[r²SCAN] ordered Hf0.25Ti0.75N (C2/m, No. 12), oxygen at the nitrogen position (O_N) (next to 2 Hf and 4 Ti), 25% O: density of states within about 0.4 eV of the Fermi level = 0.380 states/eV per atom
[HSEsol] cobalt disulfide (CoS2) (Pa-3, No. 205), (001) facet, 5.4 Å film: largest spin moment on one atom = 0.983 μB
[HSE06@PBE] MgCd2S2Se(11-20) slab (P3m1, No. 156), 8.4 Å film: calculated band gap = 2.84 eV
[PET-OMat-S+D3(BJ) (machine-learned potential)] InGaPAs (R3m), (11-20) surface, 4.1 Å film: surface energy = 0.67 J/m2
[GGA-PBEsol] W3Mo4 (C2/m): density of states within about 0.2 eV of the Fermi level = 0.565 states/eV per atom
[PBE0@PBE] phenacite-type germanium(IV) nitride: calculated band gap = 4.05 eV
[GGA-PBEsol] TiSi3C4 (P-43m, No. 215): formation energy = -0.12 eV/atom
[revPBE+D3(BJ)] Ga2Al3As3Sb2(11-20) slab (R3m, No. 160), 8.3 Å film (remark: doubtful: it includes the strain energy of another functional's geometry): surface energy = 0.84 J/m2
[GGA-PBEsol] NiPdGeSi (Pm, No. 6): density = 7.932 g/cm³, mean distance to the nearest neighbour = 2.370 Å, lattice constant a = 5.446 Å, lattice constant b = 3.454 Å, lattice constant c = 5.917 Å, β of the conventional cell = 90.30 °
[HSE06@PBE] Zn2SeTe (P3m1), (11-20) surface, 6.2 Å film: calculated band gap = 2.95 eV [expt.: bulk ZnSe0.5Te0.5 (alloy, F-43m): band gap 2.12 eV]
[HSE06@PBE] beta-silicon nitride(0001) slab (P6_3/m, No. 176), 5.8 Å film: ionization potential = 7.08 eV
[MACE-MPA-0 (machine-learned potential)] Sc2AsPO8 (I-4m2, No. 119): bulk modulus = 141 GPa
[GGA-PBE] ordered GaP0.5Sb0.5(11-20) slab (R3m, No. 160), 8.3 Å film: ionization potential = 4.86 eV
[LDA] Hf4Al2CN (P-3m1, No. 164), neutral nitrogen vacancy defect (Vac_N), 32-atom cell: density of states within about 0.4 eV of the Fermi level = 0.447 states/eV per atom
[GGA-PBEsol] Ge2SiC (P3m1, No. 156), manganese at the silicon position (Mn_Si) (next to 4 C), 1 in 8: substitution energy = 0.63 eV
[GGA-PBEsol] TiCu6Al intermetallic (Pmm2, No. 25): volume = 12.2 Å³/atom
[GGA-PBE] In2PO5 (P-1), N substituting for O (site 3 of 5), 1 in 20: substitution energy = 4.33 eV
[PET-OMat-S (machine-learned potential)] silicon diselenide (SiSe2) (I-42d, No. 122), (110) facet, 12.1 Å film: surface energy = 0.44 J/m2
[GGA-PBEsol] TaIrSi2 (tantalum iridium silicide) (Pmn2_1, No. 31), (010) facet, 11.2 Å film: density of states within about 0.2 eV of the Fermi level = 0.629 states/eV per atom
[GGA-PBEsol] bixbyite lanthanum(III) oxide (remark: doubtful: it includes the strain energy of another functional's geometry): formation energy = -3.48 eV/atom [expt.: La2O3 (A-type, P-3m1): formation enthalpy -1793.7 kJ/mol (298 K)]
[GGA-PBEsol] tantalum(V) oxide (Ta2O5) (Pmmn, No. 59), (100) facet, 7.7 Å film: mean distance to the nearest neighbour = 1.898 Å, distance between the film's outermost nuclei = 6.315 Å, shortest distance between two atoms = 1.851 Å
[PET-OMat-S (machine-learned potential)] InGa2AsP2 (Cc): volume = 23.5 Å³/atom
[GGA-PBE] CoAgCu2 intermetallic (P4/mmm, No. 123), (110) facet, 5.7 Å film: spin polarisation near the Fermi level = -48.40 %, largest spin moment on one atom = 1.760 μB
[TPSS] fluorite-type titanium dihydride: density of states within about 0.4 eV of the Fermi level = 0.467 states/eV per atom
[SCAN] α-germanium monoselenide, two-dimensional (2D) nanosheet, 3 layers: ionization potential = 4.72 eV [expt.: GeSe (orthorhombic layered, Pnma): ionisation energy 5.48 eV (XPS)]
[PW91] GaAlAsSb (Pmm2, No. 25), titanium at the aluminum position (Ti_Al), under -3% of biaxial strain in the (001) plane ({001} on the underlying tetragonal axes), 25% Ti: net spin moment of the cell = 0.908 μB, largest spin moment on one atom = 0.671 μB
[GGA-PBEsol] WSiGe(010) slab (Pmmn, No. 59), 8.1 Å film (remark: doubtful: it includes the strain energy of another functional's geometry): surface energy = 2.17 J/m2
[MACE-MPA-0 (machine-learned potential)] HfSn2GeO8 (P2/m, No. 10): bulk modulus = 187 GPa
[MACE-MPA-0 (machine-learned potential)] CrTiHfN3 (chromium titanium hafnium nitride) (Imm2, No. 44), (010) facet, 4.3 Å film: surface energy = 1.25 J/m2
[GGA-PBE] Al3PAs2 (Imm2, No. 44): calculated smallest direct gap = 1.613 eV
[GGA-PBE] Mg2PBr (R3m), Si substituting for P, 1 in 7: net spin moment of the cell = 1 μB, largest spin moment on one atom = 0.156 μB
[r²SCAN] Cr3Si-type Nb3Pt, iron at the platinum position (Fe_Pt), 25% Fe: density of states within about 0.4 eV of the Fermi level = 0.829 states/eV per atom, spin polarisation near the Fermi level = 8.50 %, net spin moment of the cell = 1.376 μB, largest spin moment on one atom = 2.458 μB